We ran r2SCAN on Ca2Zn2SiAs in P-6m2 and found that its ρλ figure of merit for basal-plane transport is 16.59 10⁻¹⁶ Ω m², its ρ0λ along c is 36.31 10⁻¹⁶ Ω m², its Voigt-Reuss-Hill Poisson ratio ν_VRH is 0.242, its vL (polycrystal) is 5.055 km s⁻¹, its S-wave velocity of the polycrystalline material is 2.949 km s⁻¹ and its elastic Debye temperature θD is 350.9 K. We ran PBEsol on orthorhombic Hf2MoN3 in Immm, No. 71 and found that its min. optical phonon freq. at Γ (imag. as negative) is -65.92 1/cm. We ran PBEsol on tetragonal Mn4Pd in I4/mmm, No. 139 (remark: not the ground state) and found that its density of electronic states g(E) within roughly 0.2 eV on either side of the Fermi level is 1.330 states/eV per atom, its degree of spin polarisation around EF is 0.88 % and its largest local spin magnetic moment μ_spin is 1.371 μ_B. We ran rev-vdW-DF2 on hexagonal InAuO2 in P63/mmc, No. 194 and found that its V/N is 15 Å³/atom. When hexagonal Ni2InSn in P63/mmc, No. 194 is calculated with r2SCAN, the E_f is -0.1 eV/atom. We ran PBEsol on tetragonal KCuO in I4/mmm, No. 139 (+1.5% (001) biaxial strain) (remark: without LO-TO splitting) and found that its highest-frequency Γ mode without LO–TO splitting is 594 1/cm. When orthorhombic In4AlP4As in Imm2, No. 44 (-1.5% (010) biaxial strain) is calculated with PBEsol (remark: without LO-TO splitting), the highest-frequency Γ mode without LO–TO splitting is 408 1/cm. We ran r2SCAN on orthorhombic Ca4SeTe3 in Cmmm, No. 65 (under uniaxial strain of +1.5% in the [010] direction) and found that its min. optical phonon freq. at Γ (imag. as negative) is 63.44 1/cm, its mean clamped-ion dielectric constant is 5.694 and its static refractive index n(0) averaged over directions is 2.386. When 1T-HfSe2 (under uniaxial strain of -1% in the [0001] direction) is calculated with rev-vdW-DF2, the V/N is 25 Å³/atom. When hexagonal WTaRh6 in P-6m2, No. 187 is calculated with MACE-MPA-0 (machine-learned potential), the K0 is 309 GPa. When smithsonite (ZnCO3) in R-3c (at 1.5 GPa) is calculated with PBEsol, the V/N is 9 Å³/atom. In experiments on ZnCO3 (R-3c) at ambient pressure, the volume is 9.39 Å³/atom (diffraction). We ran r²SCAN+D3(BJ)-ATM+SOC on Ce2N2S in P-3m1 (on the lattice of Ce2N2Se) and found that its calculated minimum direct energy gap is 1.218 eV. When cubic TaMn4Ru in F-43m, No. 216 (+2% (111) biaxial strain) is calculated with HSE06 (remark: without LO-TO splitting), the highest-frequency Γ mode without LO–TO splitting is 382 1/cm. When SAt in P-1 (on the lattice of SeAt) is calculated with BEEF-vdW, the min. optical phonon freq. at Γ (imag. as negative) is -91.59 1/cm. We ran PBEsol on cubic NbPtAg4 in F-43m, No. 216 (keeping the NbPtCu4 lattice) (remark: without LO-TO splitting) and found that its highest-frequency Γ mode without LO–TO splitting is 556 1/cm. We ran PBEsol on cubic ZrTiFe4 in F-43m, No. 216 (remark: doubtful; without LO-TO splitting) and found that its highest-frequency Γ mode without LO–TO splitting is 378 1/cm. When hexagonal SrSi2 in P63/mmc, No. 194 is calculated with r2SCAN, the intrinsic resistivity at 300 K is 24 μΩ·cm. When Zr2In in P63/mmc is calculated with PBEsol, the V/N is 22 Å³/atom. We ran HSE06 on orthorhombic TiSe2 in Pbcn, No. 60 and found that its calculated minimum direct energy gap is 0.646 eV. In experiments on TiSe2 (P-3c1), the band gap is 0.09 eV (film, 3 layers, 10 K, ARPES). We ran GFN1-xTB (tight binding) on monoclinic Mo3S3Se2Te in Cm, No. 8 ((001) in-plane biaxial strain of +1.5%, no out-of-plane cell relaxation) (remark: doubtful: it relaxed to a cell whose proportions differ from the given one's by over 8%) and found that its calculated minimum direct energy gap is 1.203 eV. When hexagonal SrMg3Ag2 in P6/mmm, No. 191 is calculated with PBEsol, the intrinsic resistivity at 300 K is 11 μΩ·cm. We ran HSE06 on Sc8In2AlGa in Imm2 and found that its calculated Eg is 0.0 eV. We ran PBEsol+D3(BJ) on trigonal SiAsH in P3m1, No. 156 and found that its calculated minimum direct energy gap is 2.425 eV. We ran PBEsol on Cd2Hg2ZnS5 in R3m and found that its elastic stiffness constant C33 is 106.2 GPa, its elastic stiffness constant C44 is 16.26 GPa, its Voigt-Reuss-Hill Poisson ratio ν_VRH is 0.366, its vL (polycrystal) is 3.838 km s⁻¹, its S-wave velocity of the polycrystalline material is 1.762 km s⁻¹ and its elastic Debye temperature θD is 205.4 K.